In5ZnO8 (F-43m) by r2SCAN+rVV10, for the best-conducting or the mean polarisation → photon energy at which the interband ε_2 reaches 1 for the best-conducting or the mean polarization 0.47 eV, lowest plasmon excitation energy (polarization-averaged or polarized along the best-conducting direction) 1.66 eV
KBa2SnSbH2(CN2) (P3m1) by r2SCAN+rVV10 → ΔE_f -0.65 eV atom⁻¹
Ag3Y2CsTe5 (Cmcm) by r2SCAN → average volume per atom 31.7 A^3/atom
ScSbO4 (I41md) by r2SCAN, quasi-harmonic to first order → mean linear thermal expansion coefficient at room temperature from r2SCAN 3.8 ×10⁻⁶ K⁻¹, r²SCAN mean coefficient of linear thermal expansion (CLTE) between 300 and 1000 K 5.2 ×10⁻⁶ K⁻¹, thermodynamic Gruneisen parameter γ_th at room temperature from the r2SCAN meta-GGA 0.81, thermal pressure coefficient αK_T at room temperature calculated with r²SCAN 2.09 MPa/K
Sc2La3P3O6N6 (Ia-3), temperature: 300 by Boltzmann equation in PET-MAD, on a structure that the potential relaxed and DFT didn't → mean lattice thermal conductivity κ_L at room temperature (BTE, machine learning potential) 4.98 W/(m K), largest principal value of the lattice thermal conductivity tensor at room temperature (machine learning interatomic potential, phonon BTE) 4.98 W/(m K), lattice thermal conductivity along the least conductive direction at room temperature (BTE, machine-learned potential) 4.98 W/(m K), ratio of largest to smallest principal lattice thermal conductivity at room temperature from the phonon Boltzmann equation with a machine-learnt potential 1.00, mean lattice contribution to the thermal conductivity at room temperature with all elements monoisotopic (Boltzmann equation, machine-learnt potential) 4.98 W/(m K), average phonon broadening relative to mode frequency at room temperature from the BTE with a machine-learning force field 1.15 %
CuCeRbSe3 (Cmcm), (010) face by r2SCAN+rVV10 → E_surf 0.37 J/m²
SnBaRb2Te4 (P21/c) by r2SCANh → theoretical minimum direct band gap 2.18 eV, theoretical density 4.49 g cm⁻³, decomposition energy ΔE_d (compound minus competing phases) -4 meV atom⁻¹
ZnHgI4 (I41cd) by HSE06 → theoretical minimum direct band gap 2.73 eV
MoBe2C2 (P63/mmc) by r2SCAN → theoretical density 5.68 g cm⁻³, decomposition energy ΔE_d (compound minus competing phases) 4 meV atom⁻¹, crystal binding energy relative to isolated atoms 5.93 eV atom⁻¹
TiGeCl6 (R3) by r2SCAN+rVV10 → ΔE_f -1.50 eV atom⁻¹
Hf3N4H (P4mm) by r2SCAN → minimum plasma frequency over polarization directions 5.07 eV, second-highest principal plasma energy divided by the highest 1, solar absorptance of a flat surface 50 %, luminous transmittance in daylight (10 nm film) 86 %, plasmonic FOM (−Re ε/Im ε) at 633 nm 0.00, reflectivity R(λ = 633 nm) 7 %
PrB2C2 (P4/mbm), (001) face by r2SCAN → E_surf 1.59 J/m²
rock-salt GeS (Fm-3m) by r2SCANh → theoretical E_g 0.08 eV; vs experimental value: GeS (Pnma): band gap 1.59 eV (single crystal, room-temperature absorption)
PtAg2O3 (Cm), temperature: 300 by derived from AMSET without the carriers' screening of phonons (r2SCAN's bands fitted to HSE06's, with spin-orbit coupling), and from the phonons' Boltzmann equation (r2SCAN) → peak n-type ZT at 900 K with the lattice thermal conductivity scaled from 300 K 1.16
TiSn6O8 (F-43m), (110) surface by r2SCAN → ionization potential (IP) 5.50 eV
LuScNi4B4C2 (P4/mmm) by r2SCAN → compression modulus 207 GPa
RhCrZnO4 (P4122) by r2SCAN+U → ΔE_f -1.75 eV atom⁻¹
SnGaKSi4P2 (P3m1) by r2SCAN+rVV10 → theoretical density 3.25 g cm⁻³, decomposition energy ΔE_d (compound minus competing phases) 91 meV atom⁻¹, crystal binding energy relative to isolated atoms 3.95 eV atom⁻¹
IrGaSe3 (Pnma), temperature: 300 by r2SCAN+rVV10 → LTC in the direction of easiest heat flow at room temperature from the phonon Boltzmann equation at the r2SCAN level 30.04 W/(m K), average lattice thermal conductivity κ_L at room temperature without isotope scattering (Boltzmann transport equation, r2SCAN) 14.24 W/(m K), relative weight of four-phonon processes in the scattering of heat-conducting phonons at room temperature (r2SCAN Boltzmann transport) 5.4 %, MFP below which phonons contribute 50% of κ_lat at room temperature (r²SCAN, BTE) 92.7 nm, lattice contribution to the thermal conductivity along a at room temperature (Boltzmann transport, r2SCAN functional) 5.54 W/(m K), lattice thermal conductivity along the b axis at room temperature (BTE, r2SCAN) 30.04 W/(m K)
orthorhombic YF3 (Pnma) by r2SCAN → LTC in the direction of easiest heat flow at room temperature from the phonon Boltzmann equation at the r2SCAN level 4.98 W/(m K)
K5Ni2O4F (P4/ncc) by r2SCAN+U → ΔE_f -1.53 eV atom⁻¹
Pb2GeTa4O13 (P21) by r2SCAN → theoretical E_g 3.07 eV
CdNa4P2 (P21/m) by r2SCAN+rVV10 → theoretical E_g 0.55 eV
AuAg2LiSi2P4 (C2), temperature: 300, mass of: Au, mass: 107.9 by Boltzmann equation in r2SCAN, with Au's mass set to 107.9 → average frequency-normalised phonon broadening at room temperature from Boltzmann transport in r2SCAN with a modified mass for one element 13.5 %